Calculated properties

MgCuPCl (P4/mmm) by PBE+D3 => calculated energy gap 0.0 eV
SnGeSTe (R3m), -2.4% (0001) biaxial strain by LDA+SOC => calculated energy gap 0.0 eV
RuO2 (Pa-3) by HSE03 => calculated energy gap 0.0 eV; vs measured: RuO2 (P42/mnm): band gap 0 eV (a metal, no gap)
MgLi2SiS4 (Pmn21) by PBE0 => calculated energy gap 5.2 eV
Al₃InN₄ (Pm-3m), -3% [110] uniaxial strain by DFT-PBE => calculated energy gap 2.0 eV
CdZnSSe (P3m1) by PW91 => calculated energy gap 0.6 eV; vs measured: Cd0.5Zn0.5S0.5Se0.5 (wurtzite, P63mc): band gap 2.45 eV (film, 300 K, optical transmission)
LiNO₃ (lithium nitrate) (R-3c) by mBJ => calculated energy gap 5.0 eV
wurtzite indium monoantimonide, +1% (0001) biaxial strain by DFT (LDA) => calculated energy gap 0.0 eV; vs measured: unstrained InSb (sphalerite, F-43m): band gap 0.18 eV (at Γ)